Computed values

Calculations on LiZnSb (F-43m) with hybrid DFT (HSE06) yield a computed band gap of 1.1 eV.
When ScNbO4 (P2/c) is measured, the optical gap is 4.8 eV (from a fit with excitons, not a Tauc plot, at room temperature, by diffuse reflectance, on a powder). With hybrid DFT (HSE06), we obtain for orthorhombic ScNbO4 (Pnc2, no. 30) a computed band gap of 4.9 eV.